Computed values

ScBiLa2Se6 (space group Fm-3m, #225), at 1 GPa by HSEsol => calculated band gap 1.34 eV
SeO (space group Ama2, #40) by HSE06+D3(BJ) => calculated band gap 1.17 eV
Sn3La6Se2 (space group I4/mmm, #139) by r²SCAN => volume 36.5 Å³ per atom
GaY3O6 (space group Cmc2_1, #36), at 10 GPa by HSE => calculated band gap 5.62 eV [expt.: GaY3O6 (Cmc21) at ambient pressure: band gap = 5.49 eV (powder, UV-visible absorption)]